Calculated properties

Compound & Symmetry & Case & Theory & Remark & Result & measured \\
\hline
K2Ga2O(BO3)2 & P321 & - & HSE06 & - & volume 14 Å3/atom & volume = 14.15 Å³/atom (diffraction) \\
La-Au-Zn compound LaAuZn & Pnma, orthorhombic & - & r2SCAN & - & magnetic moment 0.0 μ_B/atom & - \\
(N4H4)(Cl2)2 & P-1, triclinic & - & r²SCAN+rVV10 & - & volume 15 Å3/atom & - \\
Ca2Rh5B4 & Fmmm & - & PBE & - & shear modulus μ 82.7 GPa; elastic modulus (E) 211 GPa & - \\
rubidium lithium aluminum fluoride Rb2LiAlF6 & R-3m, rhombohedral & - & r²SCAN+rVV10 & - & E_form -3.5 eV atom⁻¹ & - \\
CsIO4 & P4/nbm, tetragonal & - & r2SCAN & - & magnetic moment 0.0 μ_B/atom & - \\
terbium iridium germanide TbIrGe2 & Immm, orthorhombic & - & r2SCAN & - & volume 19 Å3/atom & volume = 18.68 Å³/atom (diffraction) \\
Y-Os-Cd-Zn compound Y6OsCdZn & Immm, orthorhombic & - & r2SCAN & - & calculated density 6.16 g cm⁻³; formation energy ΔE_cp relative to the most competing phases 36 meV per atom; cohesive energy E_c 4.19 eV atom⁻¹; D(E_F) 0.97 per eV per atom & - \\
cesium chromium chloride CsCrCl3 & C2/c, monoclinic & - & r2SCAN & - & maximum local moment m_max 3.39 Bohr magnetons; J_s 0.00 T; energy of the lowest non-ferromagnetic order relative to the ferromagnetic state -48 meV per magnetic atom & CsCrCl3 (phase not stated): ordered moment = 3.2 μB (for Cr, neutron diffraction) \\
nickel iron oxide NiFe2O4 & P-1, triclinic & - & r²SCAN+U & - & energy of the lowest non-ferromagnetic order relative to the ferromagnetic state -184 meV per magnetic atom & - \\
strontium manganese palladium oxide Sr2MnPdO5 & P4/mmm, tetragonal & - & r2SCAN & - & theoretical E_g 0.0 eV & - \\
As2O3 & P21 & - & PET-MAD, harmonic (on a structure that the potential relaxed and DFT didn't) & - & lowest zone-center optical phonon frequency (MLIP, imaginary shown as negative) 14 cm^-1; MLIP highest zone-center phonon frequency without the non-analytical correction 797 cm^-1; minimum phonon frequency over cell-doubling q-points with a machine-learned interatomic potential (negative values denote imaginary frequencies) 5 cm^-1; phonon ω_max (MLIP) 821 cm^-1 & As2O3 (P21/c): highest zone-centre phonon = 814 cm⁻¹ (Raman) \\
titanium fluoride TiF3 & I41/a, tetragonal & - & r²SCAN+U & - & spin polarisation of the current along its most favourable direction 0.0 %; largest altermagnetic splitting between spin-up and spin-down bands 0.00 eV; avg. altermagnetic splitting ΔE_avg 0.000 eV; E(lowest non-altermagnetic order) − E(lowest altermagnetic order) -5.6 meV per magnetic atom & - \\
scandium gold carbide Sc3Au4C & Immm, orthorhombic & - & r2SCAN & - & E_form -0.6 eV atom⁻¹ & - \\
cobalt beryllium boride Co5Be2B & I4/mmm, tetragonal & - & r2SCAN & the magnetic order is undecided & magnetic moment 0.6 μ_B/atom & - \\
potassium calcium antimonide KCaSb & F-43m, cubic & - & r2SCAN & - & E_form -0.7 eV atom⁻¹ & - \\
Mn-Co-Ni compound Mn2CoNi & P4/mmm, tetragonal & - & PBE & - & volume 12 Å3/atom & - \\
BaFe2Si2O8 & P-3, trigonal & - & PBEsol & - & maximum local moment m_max 3.48 Bohr magnetons; J_s 0.00 T; energy of the lowest non-ferromagnetic order relative to the ferromagnetic state -25 meV per magnetic atom & - \\
LuBi2O4F & I-4m2 & - & HSE06 & - & theoretical E_g 2.7 eV & - \\
silver cadmium oxide Ag2CdO4 & I41/a, tetragonal & (0 0 1)-oriented surface, against: water & r2SCAN & - & E_vac − E_VBM (semilocal DFT) 6.39 eV; semilocal electron affinity χ = E_vac − E_C 5.28 eV & - \\
Sc-Au compound Sc2Au & Pnma, orthorhombic & - & r2SCAN & - & E_form -0.7 eV atom⁻¹ & - \\
NaCoGeO4 & P21/m, monoclinic & - & r2SCAN & - & volume 11 Å3/atom & - \\
LiClO4 & I-4, tetragonal & - & HSE06 & - & theoretical direct gap E_g^dir 8.46 eV & - \\
Lu-Nb-Os compound LuNbOs2 & Fm-3m, cubic & no spin & r2SCAN & - & volume 17 Å3/atom & - \\
thorium nitride Th3N4 & R-3m, rhombohedral & - & PBEsol & - & volume 16 Å3/atom & volume = 16.94 Å³/atom (diffraction) \\
sodium bismuth oxide NaBiO2 & C2/c, monoclinic & gap: HSE06, wavelength: 589, thickness: 500 & an independent-particle absorption spectrum with spin-orbit coupling (PBE, with HSE06's shift) & - & theoretical optical absorption edge minus bandgap (with SOC) 0.25 eV; difference in optical absorption threshold between polarizations including spin-orbit interaction 0.43 eV; absorption coefficient α at λ = 589 nm (SOC included) 0.17 per μm; solar cell efficiency limit η_max at 500 nm absorber thickness including spin-orbit interaction 15.1 %; refractive index at 589 nm including spin-orbit coupling 2.53; Δn (589 nm, with SOC) 0.259 & - \\
tetragonal AgI & P4/nmm & - & HSE06 & - & theoretical E_g 2.4 eV & AgI (phase not stated): band gap = 2.8 eV (direct) \\
A15 V3Rh & - & - & r2SCAN & - & abs(ΔV)/number of N atoms inserted 6.2 Å^3 & - \\
Ho-Tl compound HoTl3 & Pm-3m, cubic & - & PBE & 4f moments left out & magnetic moment 0.0 μ_B/atom & - \\
cesium copper chloride CsCuCl2 & I-42d, tetragonal & - & PBE & - & formation energy ΔE_cp relative to the most competing phases 48 meV per atom & - \\
Rb2MnClF4 & P4/mmm & - & r²SCAN+U & - & magnetic moment 0.0 μ_B/atom & - \\
lutetium bismuth tungsten oxide LuBiWO6 & Cc, monoclinic & - & r2SCAN & - & r2SCAN electronic dielectric constant 4.93 & - \\